First-principles data

[BEEF-vdW] KNa5Bi2 [P4/mmm, tetragonal], compare: mixture (remark: relaxed again to a volume 8% larger than its try's): BEEF-vdW formation energy = -0.374 eV atom⁻¹, standard deviation σ_BEEF of the formation energy E_f = 0.120 eV atom⁻¹, ensemble spread of the energy of decomposition into competing phases = 9 meV atom⁻¹, ensemble probability of stability against decomposition into its competing phases = 15 %
[BEEF-vdW] LiCaBi [P-62m], compare: structure: BEEF-vdW formation energy = -0.780 eV atom⁻¹, standard deviation σ_BEEF of the formation energy E_f = 0.178 eV atom⁻¹, σ(ΔE) relative to the lower-energy polymorph reported in its trial = 10 meV atom⁻¹, percentage of ensemble members favoring it over the trial's reported lower-energy structure = 32 %
[BEEF-vdW] TaVCoB5 [Cmcm, orthorhombic], compare: mixture: BEEF-vdW formation energy = -0.592 eV atom⁻¹, standard deviation σ_BEEF of the formation energy E_f = 0.113 eV atom⁻¹, ensemble spread of the energy of decomposition into competing phases = 19 meV atom⁻¹, ensemble probability of stability against decomposition into its competing phases = 1 %
[BEEF-vdW] Li2Tl [Cmcm], compare: mixture: BEEF-vdW formation energy = -0.184 eV atom⁻¹, standard deviation σ_BEEF of the formation energy E_f = 0.105 eV atom⁻¹, ensemble spread of the energy of decomposition into competing phases = 3 meV atom⁻¹, ensemble probability of stability against decomposition into its competing phases = 62 %
[BEEF-vdW] Re3OsN [P63mc, hexagonal], compare: mixture: BEEF-vdW formation energy = 0.003 eV atom⁻¹, standard deviation σ_BEEF of the formation energy E_f = 0.067 eV atom⁻¹, ensemble spread of the energy of decomposition into competing phases = 9 meV atom⁻¹, ensemble probability of stability against decomposition into its competing phases = 1 %
[BEEF-vdW] LaAg3F12 [Im-3, cubic], compare: mixture (remark: relaxed again to a volume 11% larger than its try's): BEEF-vdW formation energy = -1.891 eV atom⁻¹, standard deviation σ_BEEF of the formation energy E_f = 0.207 eV atom⁻¹, ensemble spread of the energy of decomposition into competing phases = 41 meV atom⁻¹, ensemble probability of stability against decomposition into its competing phases = 57 %
[BEEF-vdW] Cs4Sn2S5 [Cm, monoclinic], compare: mixture: BEEF-vdW formation energy = -1.031 eV atom⁻¹, standard deviation σ_BEEF of the formation energy E_f = 0.102 eV atom⁻¹, ensemble spread of the energy of decomposition into competing phases = 13 meV atom⁻¹, ensemble probability of stability against decomposition into its competing phases = 26 %
[BEEF-vdW] ScCoH6 [C2/m], compare: mixture: BEEF-vdW formation energy = -0.110 eV atom⁻¹, standard deviation σ_BEEF of the formation energy E_f = 0.104 eV atom⁻¹, ensemble spread of the energy of decomposition into competing phases = 53 meV atom⁻¹, ensemble probability of stability against decomposition into its competing phases = 1 %
[BEEF-vdW] PaCI [P4/nmm, tetragonal], compare: elements: BEEF-vdW formation energy = -0.803 eV atom⁻¹, standard deviation σ_BEEF of the formation energy E_f = 0.112 eV atom⁻¹
[BEEF-vdW] La3Cr2N6 [I4/mmm, tetragonal], compare: mixture: BEEF-vdW formation energy = -0.989 eV atom⁻¹, standard deviation σ_BEEF of the formation energy E_f = 0.206 eV atom⁻¹, ensemble spread of the energy of decomposition into competing phases = 24 meV atom⁻¹, ensemble probability of stability against decomposition into its competing phases = 0.0 %
[BEEF-vdW] B82-Zr2Al [P63/mmc, hexagonal], compare: elements: BEEF-vdW formation energy = -0.363 eV atom⁻¹, standard deviation σ_BEEF of the formation energy E_f = 0.015 eV atom⁻¹
[BEEF-vdW] Os2HfSn [Fm-3m], compare: mixture: BEEF-vdW formation energy = -0.252 eV atom⁻¹, standard deviation σ_BEEF of the formation energy E_f = 0.075 eV atom⁻¹, ensemble spread of the energy of decomposition into competing phases = 74 meV atom⁻¹, ensemble probability of stability against decomposition into its competing phases = 10 %
[BEEF-vdW] Nb2FeC [P63/mmc, hexagonal], compare: mixture: BEEF-vdW formation energy = -0.162 eV atom⁻¹, standard deviation σ_BEEF of the formation energy E_f = 0.119 eV atom⁻¹, ensemble spread of the energy of decomposition into competing phases = 33 meV atom⁻¹, ensemble probability of stability against decomposition into its competing phases = 0.0 %
[BEEF-vdW] CsPbI3 (caesium lead triiodide) [Cmcm, orthorhombic], compare: structure (remark: relaxed again to a b axis 6% longer than its try's): BEEF-vdW formation energy = -1.088 eV atom⁻¹, standard deviation σ_BEEF of the formation energy E_f = 0.074 eV atom⁻¹, σ(ΔE) relative to the lower-energy polymorph reported in its trial = 2 meV atom⁻¹, percentage of ensemble members favoring it over the trial's reported lower-energy structure = 0.0 % [experimental value: CsPbI3 (Pnma): formation enthalpy -538.9 kJ/mol (solution calorimetry in DMSO)]
[BEEF-vdW] V2O5 (divanadium pentoxide) [C2/m, monoclinic], compare: structure: BEEF-vdW formation energy = -2.248 eV atom⁻¹, standard deviation σ_BEEF of the formation energy E_f = 0.222 eV atom⁻¹, σ(ΔE) relative to the lower-energy polymorph reported in its trial = 9 meV atom⁻¹, percentage of ensemble members favoring it over the trial's reported lower-energy structure = 0.0 % [experimental value: V2O5 (Pmmn): formation enthalpy -1550.6 kJ/mol, or -2.2958 eV/atom (298.15 K, combustion calorimetry)]
[BEEF-vdW] Ga2HfO4 [P2/m], compare: mixture: BEEF-vdW formation energy = -2.370 eV atom⁻¹, standard deviation σ_BEEF of the formation energy E_f = 0.221 eV atom⁻¹, ensemble spread of the energy of decomposition into competing phases = 24 meV atom⁻¹, ensemble probability of stability against decomposition into its competing phases = 60 %